| compound | space group | case | theory | result | experimental value |
|---|---|---|---|---|---|
| Ta-V compound TaV | Cmmm | - | LDA | density of states within about 0.2 eV of the Fermi level 1.723 states/eV per atom; mean Fermi velocity 3.966 10⁵ m/s | - |
| ScAlN2 | C2/m | (100) surface, 6.6 Å film | PBE | electron affinity 2.73 eV | - |
| cobalt nickel silicide CoNiSi | Pnma | (100)-oriented surface, 9.8 Å slab | PBEsol | surface energy 2.59 J/m² | - |
| indium gallium oxide InGaO<sub>3</sub> | R-3 | (0001)-oriented surface, 9.4 Å slab | PBEsol | ionization energy 6.42 eV | - |
| cesium hafnium zirconium iodide Cs<sub>4</sub>HfZrI<sub>12</sub> | R-3m | neutral V<sub>I</sub> center (next to 1 Zr), 36-atom cell, μ<sub>i</sub> = μ<sub>i</sub>(pure element) | PET-OMat-S (machine-learned potential) | formation energy 1.87 eV | - |
| ordered GaSe<sub>0.5</sub>S<sub>0.5</sub> | P6<sub>3</sub>mc | - | PBE+D3(BJ) | volume 23.2 Å³ per atom | - |
| Al3GaN4 | Cm | - | LDA | calculated band gap 3.77 eV | Al0.75Ga0.25N (alloy, wurtzite, P63mc): band gap = 5.25 eV (film, 300 K, deep-UV photoluminescence) |
| Y-Pt-Ga compound YPtGa<sub>3</sub> | I-4m2 | (100)-oriented surface, 4.1 Å slab | PBE | density of states within about 0.2 eV of the Fermi level 0.720 states/eV per atom | - |